SrCuTeF (P4/nmm)
functional: DFT (r2SCAN)
volume: 20.7 Å³ per atom

Cs2GeI2Cl2 (Fmm2)
functional: HSEsol
volume: 39.3 Å³ per atom

CrLiCs2Br6 (P-3m1)
functional: r2SCAN+rVV10
volume: 30.4 Å³ per atom

Pd3Na2Rb4H6 (C2/m)
functional: DFT (r2SCAN)
volume: 20.7 Å³ per atom

Zr2RhLiS6 (R-3)
functional: DFT (r2SCAN)
volume: 20.7 Å³ per atom

SnGe5Te3 (P3m1)
functional: r2SCAN+rVV10
volume: 25.2 Å³ per atom

chalcopyrite InAgSe2 (I-42d)
functional: DFT (r2SCAN)
volume: 28.1 Å³ per atom
expt.: volume = 27.27 Å³/atom (diffraction)

AgMg3InS5 (C2/m)
functional: DFT (r2SCAN)
volume: 18.6 Å³ per atom

ReO5P (C2/c)
functional: DFT (r2SCAN)
volume: 12.0 Å³ per atom

PdZnTeO6 (P312)
functional: DFT (r2SCAN)
volume: 11.2 Å³ per atom

RbAu (P63/mmc)
functional: DFT-PBE
volume: 45.2 Å³ per atom
expt.: RbAu (Pm-3m): volume = 34.64 Å³/atom (diffraction)

IrNiW (Imm2)
functional: DFT (r2SCAN)
volume: 13.5 Å³ per atom

Cs2FeO5P (Cc)
functional: r2SCAN+U
volume: 19.3 Å³ per atom

HfMoO7Te (P21/m)
functional: r2SCAN+D4
volume: 17.3 Å³ per atom

Hg3As2F12 (C2/m)
functional: r2SCAN+D4
volume: 16.3 Å³ per atom
expt.: Hg3As2F12 (P21/c): volume = 16.97 Å³/atom (diffraction)

NiLu (I41/amd)
functional: DFT (r2SCAN)
volume: 18.5 Å³ per atom

FeKO2 (C2/c)
functional: r2SCAN+U
volume: 17.7 Å³ per atom
expt.: FeKO2 (Pbca): volume = 15.55 Å³/atom (diffraction)

Cd2Rb2Br5Cl (P4/m)
functional: DFT-PBEsol
volume: 31.0 Å³ per atom

Ir3Y2Si5 (Ibam)
functional: DFT-PBEsol
volume: 16.3 Å³ per atom

Be2PN3 (Imm2), spin-unpolarized
functional: DFT-PBE
volume: 7.9 Å³ per atom

MgBe3SiC3 (P21/m)
functional: DFT (r2SCAN)
volume: 8.5 Å³ per atom

Bi2Ca2Ba (P-3m1)
functional: DFT (r2SCAN)
volume: 40.8 Å³ per atom

PdF2 (Pbca)
functional: hybrid DFT (HSE06)
volume: 14.7 Å³ per atom
expt.: PdF2 (P42/mnm): volume = 13.87 Å³/atom (diffraction)

RuMnSi (P-62m)
functional: DFT (r2SCAN)
volume: 13.4 Å³ per atom